Experiment gives ScPtGe (Pnma) a = 6.585, b = 4.215, c = 7.414 Å (X-ray diffraction, on the paper's own axes). At the DFT-r2SCAN level, ScPtGe [Pnma] shows an a-axis lattice constant of 6.644 Å, a b lattice parameter of 4.221 Å and a c of 7.428 Å.

According to DFT-HSE06, SrPd2InSi [P4/nmm] has an electronic DOS in a window of about ±0.4 eV centered on the Fermi energy of 0.438 states/eV per atom.

At the DFT-HSE06 level, Rh6NiAl5 [Cmmm] (remark: doubtful: it includes the strain energy of another functional's geometry) shows a ΔHf of -1.22 eV atom⁻¹.

According to DFT-HSE06, MnPt6Ni5(001) [P2/m] (12.9 Å thick film) (remark: doubtful: it includes the strain energy of another functional's geometry) has a surface formation energy of 1.41 J m-2.

At the DFT (LDA) level, an isolated sheet of Ti2SiAsTe2 shows an electronic DOS in a window of about ±0.4 eV centered on the Fermi energy of 0.368 states/eV per atom.

At the vdW-DF-cx level, La2SeS3 [Pc] (remark: doubtful: it includes the strain energy of another functional's geometry) shows a ΔHf of -2.13 eV atom⁻¹.

According to DFT-r2SCAN, Nb4InTe4Se4(001) [F-43m] (5.5 Å thick film) has an electronic DOS in a window of about ±0.2 eV centered on the Fermi energy of 0.826 states/eV per atom.

At the SG4 level, Hf replacing Ti (HfTi) in Ti2Co3Si [P63/mmc] (1/12 substitution) (remark: doubtful: it includes the strain energy of another functional's geometry) shows an energy of substitution of -0.09 eV.

At the DFT-r2SCAN level, D023 MgAg3(100) (4.1 Å thick film) (remark: doubtful) shows a work function of 4.18 eV.

At the PBEsol+SOC level, Ta2VFe(110) [P4/mmm] (6.5 Å thick film) shows a magnetic moment per atom of 0.32 Bohr magnetons per atom.

At the MS1 level, P replacing B (PB) in AlB2-type ZrB2 [P6/mmm] (1/16 substitution) (remark: doubtful: it includes the strain energy of another functional's geometry) shows an energy of substitution of 2.23 eV.

According to DFT (LDA), Sb replacing Sn (SbSn) in Ni10Sn3 [P63/m] (1/6 substitution) (remark: doubtful: it includes the strain energy of another functional's geometry) has an energy of substitution of 0.20 eV.

At the HISS level, FeNi5B6 [Amm2] shows an electronic DOS in a window of about ±0.4 eV centered on the Fermi energy of 0.173 states/eV per atom, a spin polarization near the Fermi level of 7.14 % and a highest spin moment of any atom of 2.427 μB.

At the PBEsol+DMFT level, FeCo2NiB4 [Pm] shows a maximum dynamically screened moment of a d shell in the paramagnetic state of 0.278 μB and a largest instantaneous d-shell magnetic moment of 1.709 μB.

At the PBEsol+SOC level, the (110) surface of K2Pd3Te4 [Fmmm] (11.4 Å film) (remark: doubtful: so small a gap may close between the k-points) shows a theoretical electronic band gap of 0.03 eV.

According to LDA (VWN), Y substituting for Hf (6-fold site) in Hf3Co4Ge2Si2 [C2/m] (1 in 9) has an electronic DOS in a window of about ±0.4 eV centered on the Fermi energy of 0.663 states/eV per atom.